First-principles data

With r2SCAN, we obtain for CaAl2Si2 in P-3m1 a density of 2.38 g/cc, an energy relative to competing phases of -70 meV per atom, an E_coh per atom of 4.08 eV per atom and a DOS at the Fermi level of 0.09 per eV per atom.

With HSE06, we obtain for Sm3WO6(BO3) in P63 (remark: 4f levels left out) a calculated band-gap energy of 4.89 eV.

With r2SCANh, we obtain for spinel MgRh2O4 an atomic volume of 11.0 A^3/atom. In experiments on it, the volume is 11.08 Å³/atom (diffraction).

With r2SCAN, we obtain for BaHfSi3O9 in P-6c2 a formation energy from the elements of -3.31 eV per atom.

With r2SCAN+U, we obtain for MgV5O10 in P1 a MFP above which phonons contribute half of κ_L at room temperature from the Boltzmann transport equation with r²SCAN+U of 18.7 nm and a four-phonon contribution to the total scattering rate of heat-carrying phonons at room temperature (BTE, r2SCAN+U) of 11.1 %.

Calculations on GaTa4Te6Se2 in Imm2 with r2SCAN+rVV10 with the gap of HSE06, with independent particles yield an Im(ñ) of the film at 365 nm of 1.27 and a film refractive index at 365 nm of 3.62.

With HSE06+D3, we obtain for Bi4Te3Se3 in R3m a calculated band-gap energy of 0.40 eV.

Calculations on Cu2ZnIn2Se5 in Cm with HSE06 yield a formation energy from the elements of -0.64 eV per atom.

With Boltzmann equation in r2SCAN, we obtain for Sr2Sc2Ge2O in I4/mmm (remark: without scattering by electrons; metallic, and in good metals electrons carry most of the heat; the lattice part leaves out scattering by electrons, so may be too high) a lattice thermal conductivity anisotropy ratio κ_max/κ_min at room temperature (BTE, r2SCAN) of 3.24, a 300 K lattice thermal conductivity (LTC) in the lowest-κ direction from r2SCAN Boltzmann transport calculations of 2.60 W m⁻¹ K⁻¹ and an average κ_L (r2SCAN, 300 K) of 6.48 W m⁻¹ K⁻¹.

With r2SCAN+rVV10, we obtain for Cs4P2Se9 in C2/c a magnetic moment per atom of 0.00 μ_B/atom.

Calculations on the (310) surface of Hf2TcAl in Fm-3m with r2SCAN yield a surface energy of 2.16 J/m².

With r2SCAN, we obtain for Ca3IrSi3 in Cmcm an E_p,mid/E_p,max of the three principal plasma energies of 0.54, a solar absorptance of a flat surface of 54 %, a daylight transmittance at a film thickness of 10 nm of 31 %, a localized surface plasmon resonance quality factor −ε_1/ε_2 at 633 nm of 0.00, an optical reflectance for 633 nm light of 44 % and a variation of reflectance R with polarisation at 633 nm of 16 points.

With Boltzmann equation in r2SCAN, with Cd's mass set to 24.3, we obtain for Cd3MnTe4 in Pmm2 (temperature: 300, mass of: Cd, mass: 24.3) a mean phonon Γ/ω at room temperature (r2SCAN BTE, atomic mass of one species altered) of 1.62 %, a coherence fraction κ_C/(κ_P + κ_C) at room temperature from r2SCAN BTE calculations with one element's mass modified of 1.10 %, a four-phonon scattering fraction for heat-carrying modes at room temperature from the Boltzmann transport equation with r2SCAN and an altered atomic mass for one element of 25.5 % and a phonon mean free path at 50% cumulative lattice thermal conductivity at room temperature (BTE, r2SCAN, one element's mass changed) of 216.1 nm.

With r2SCAN+rVV10, we obtain for ordered Mg0.25Cd0.75Se in I-42m a density of 5.06 g/cc, an energy relative to competing phases of 7 meV per atom and an E_coh per atom of 2.98 eV per atom.

Calculations on Sr2Zn3O5 in Immm with HSE06 yield a calculated band-gap energy of 2.00 eV.

Calculations on Ca2Ga2SeS4 in P-3m1 with r2SCAN+rVV10 yield a density of 3.41 g/cc, an energy relative to competing phases of 117 meV per atom and an E_coh per atom of 4.27 eV per atom.